With rev-vdW-DF2, we obtain for Bi4 Ge2 Se3 Te5 (R3m, No. 160) a calculated bandgap of 0.00 eV. With revPBE, we obtain for Ca1 Hf4 O8 (R$\bar{3}$m, No. 166) (remark: doubtful: it includes the strain energy of another functional's geometry) a formation energy of -2.92 eV/atom. With r2SCAN meta-GGA, we obtain for Ta2Al3C4 (P63/mmc) (at 5 GPa) a dilatation ΔV/V of -2.094 %. Calculations on a sheet of WMoSe3Te (+1.5% uniaxial strain in its plane, at right angles to a shortest lattice vector, other dimensions held) with RPBE (remark: doubtful) yield a VBM depth below vacuum of 5.19 eV. With PW91, we obtain for a 2D form of C1 Si1 Sn1 V1 (remark: not the ground state; doubtful) a work function of 4.43 eV. With DFT (PBEsol), we obtain for Co1 Ni1 Pt2 Si4 (Pm, No. 6) (-3% biaxial strain in the (010) plane) a strain energy of 16.43 meV per atom and an average in-plane stress (tensile positive) of -7.042 GPa. With DFT (PBE), we obtain for Pt1 Sb1 (P6$_3$/mmc, No. 194) (on the lattice of PtBi) a mean nearest-neighbour distance of 2.849 Å and a mean distance between the antimony site and the 6 closest atoms of 2.912 Å. Calculations on CuInSe2 (P63/mmc) with r2SCAN+D4 yield a bulk modulus K of 56 GPa. In the lab, CuInSe2 (I-42d) shows a bulk modulus of 72 GPa (X-ray diffraction in a diamond anvil cell). With LAK, we obtain for Cu3 Ru1 (P4/mmm, No. 123) an electronic density of states near the Fermi level (within about 0.2 eV) of 0.751 states/eV per atom and an average band velocity magnitude at E$_F$ of 4.421 10⁵ m/s. With PET-OMat-S (machine-learned potential), we obtain for C4 Si3 V1 (P3m1, No. 156) a C44 of 76.66 GPa, a ν$_H$ of 0.255, a speed of sound (longitudinal, polycrystalline) of 10.05 km/s, a polycrystalline shear wave velocity of 5.764 km/s and a Debye temperature from elastic constants of 862.9 K. With PET-OMat-S (machine-learned potential), we obtain for C3 Nb1 Si2 (P3m1, No. 156) a volume of 11.8 Å3/atom. With RPBE, we obtain for Al1 Cu1 Fe1 Zn1 (P4mm, No. 99) (at 8 GPa) an electronic density of states near the Fermi level (within about 0.2 eV) of 0.427 states/eV per atom, an average band velocity magnitude at E$_F$ of 4.366 10⁵ m/s, a spin polarisation in the vicinity of the Fermi level of -20.07 % and a largest local magnetic moment (spin contribution) of 2.126 Bohr magnetons. Calculations on Ge3Si3N8 (P-6) with PBE0@PBE yield a calculated lowest direct band-gap energy E$_{dir}$ of 5.506 eV. With PET-MAD-S 1.6 (machine-learned potential), we obtain for zincblende SiGe (F$\bar{4}$3m, No. 216) (+1.2% biaxial strain in the (110) plane) (remark: without LO-TO splitting) a highest phonon wavenumber at q = 0 (without LO–TO splitting) of 407 cm-1. Measurements on Si0.5Ge0.5 (diamond-type random alloy, Fd-3m) find a highest zone-centre phonon of 490 cm⁻¹ (film, 300 K, Raman scattering). With r2SCAN meta-GGA, we obtain for a 2D form of Mo3 O12 W1 (+1% biaxial strain in its plane) a mean nearest-neighbour distance of 1.769 Å, a vertical distance between the top and bottom atoms of 6.270 Å, a shortest Mo nearest-neighbour distance of 1.666 Å and a distance from Mo to its farthest first-shell neighbor of 2.154 Å. Calculations on Al1 Ga1 N2 (P3m1, No. 156) (-2% biaxial strain in the (0001) plane) with DFT (PBEsol) yield a strain energy of 13.06 meV per atom and an average in-plane stress (tensile positive) of -9.560 GPa.